Simulation summary

When tetragonal CoFe2Ni9 (space group P4/mmm) is calculated with MACE-MPA-0 (machine-learned potential), the bulk modulus is 213 GPa.
We ran HSE on rhombohedral TiW6Al (space group R-3m) and found that its volume is 15.6 Å³/atom.
We ran HSE on rhombohedral In4Ga3P6Sb (space group R3m) and found that its calculated band gap is 0.32 eV.
We ran r²SCAN on monoclinic Ba3Ag2Bi4 (space group C2/m) (remark: without LO-TO splitting) and found that its top optical phonon is 139 cm-1.
When trigonal Ge3Si2C (space group P3m1) (-1.5% [0001] uniaxial strain) is calculated with PET-OMAD-S (machine-learned potential), the volume is 17.8 Å³/atom.
We ran r2SCAN+SOC on rhombohedral Pb4CdS2Se3 (space group R-3m) (same cell size and shape as Pb4MgS2Se3) and found that its hole mass (harmonic mean over directions) is 0.129 m_e.
We ran rev-vdW-DF2 on monoclinic HfZrTiVS8 (space group P2/m) (same cell size and shape as HfZrTiSnS8) and found that its net moment is 0.08 μB/atom.
In experiments on PbHfO3 (perovskite, Pbam), the band gap is 3.4 eV (optical measurement). We ran r²SCAN on tetragonal lead hafnate (PbHfO3) (space group I4/m) and found that its calculated smallest direct gap is 2.811 eV.
We ran GGA-PBEsol on orthorhombic CsPrCdSe3 (space group Cmcm) ((001) biaxial strain, ε = -2%) and found that its net moment is 0.33 μB/atom.
When CH6N4O4 (space group P21/c) (at 6 GPa) is calculated with PBEsol+D3, the calculated smallest direct gap is 1.242 eV.
When Ga2AlN2As (space group P3m1) is calculated with PET-MAD-S 1.6 (machine-learned potential), the elastic constant C44 is 61.67 GPa, the Poisson's ratio (Hill average) is 0.305, the Vickers hardness (empirical estimate) is 8.782 GPa, the longitudinal speed of sound in a polycrystal is 6.294 km/s, the transverse speed of sound in a polycrystal is 3.330 km/s and the elastic Debye temperature is 457.5 K.
We ran GGA-PBEsol on trigonal SnPb8Si3 (space group P3m1) and found that its density is 8.225 g/cm³, its mean distance to the nearest neighbour is 2.821 Å, its lattice constant a is 3.855 Å, its lattice constant c is 29.19 Å and its mean distance from the Pb site to its 4 nearest neighbours is 3.124 Å.
When Li2MoTe4 (space group I-42m) is calculated with rev-vdW-DF2, the bulk modulus is 13 GPa.
When tetragonal Hg2SiSe4 (space group I-42m) is calculated with SG4, the volume is 27.2 Å³/atom.
Measurements on C8H9NOS (P-1) find a volume of 10.35 Å³/atom (223 K, diffraction). We ran HSE06+D3 on triclinic C8H9NOS (space group P-1) and found that its volume is 10.0 Å³/atom.
When CsBiS2 (space group R3m) is calculated with TM, the mean electron mass is 0.24 m_e.
When Hf3Rh4Ni (space group P4/mmm) is calculated with r²SCAN, the volume is 15.8 Å³/atom.
When tetragonal BaRu2GeP (space group I4mm) is calculated with PET-OMAD-S (machine-learned potential) (remark: without LO-TO splitting), the top optical phonon is 367 cm-1.
When BaIn2O4 (space group P21/m) is calculated with MS-B86bl (remark: doubtful: it includes the strain energy of another functional's geometry), the energy of formation is -1.82 eV/atom.
When MgCdZnHgTe4 (space group Pmm2) (-2% uniaxial strain along [010]) is calculated with GGA-PBEsol, the mean electron mass is 0.07 m_e.
We ran PET-OMat-S (machine-learned potential) on tetragonal CeSc2In3 (space group P4/mmm) and found that its lowest optical phonon at the zone centre (negative if imaginary) is 63.45 cm⁻¹.
When tetragonal BaYSe2H (space group P4/mmm) is calculated with GGA-PBEsol, the energy of formation is -1.57 eV/atom.
We ran r²SCAN on monoclinic Ca2AlNbO6 (space group C2/m) and found that its energy of formation is -3.33 eV/atom.
We ran GGA-PBEsol on tetragonal Sr3Fe2O4F2 (space group I4/mmm) and found that its energy of formation is -2.47 eV/atom.
When CeIr2P2 (space group I4/mmm) (on the lattice of CeNi2P2) is calculated with GGA-PBEsol, the mean distance to the nearest neighbour is 2.351 Å and the mean distance from the Ir site to its 4 nearest neighbours is 2.346 Å.
When monoclinic CuNCO (space group Cm) (uniaxial strain ∥ [010]: +3.6%, transverse dimensions constant) is calculated with WC (remark: doubtful), the hole mass (harmonic mean over directions) is 4.022 m_e.
We ran r2SCAN+SOC on tetragonal NpCuSbO (space group P4/nmm) and found that its net moment is 0.79 μB/atom.
When Sr2CdF6 (space group Cmce) is calculated with GW (G0W0@r2SCAN), the calculated smallest direct gap is 7.917 eV.
We ran r²SCAN on epsilon-bismuth(III) oxide (+1% [100] uniaxial strain) and found that its longest distance from Bi to its first shell of neighbours is 2.555 Å.
When Ga4As3Bi (space group Amm2) (Imm2 order) is calculated with SevenNet-0 (machine-learned potential), the energy of formation is -0.22 eV/atom.
When rhombohedral Pb3SnMgTe5 (space group R3m) is calculated with GGA-PBEsol, the mean electron mass is 0.17 m_e.
When trigonal Hf3SnSe7Te (space group P3m1) is calculated with rev-vdW-DF2, the calculated band gap is 0.00 eV.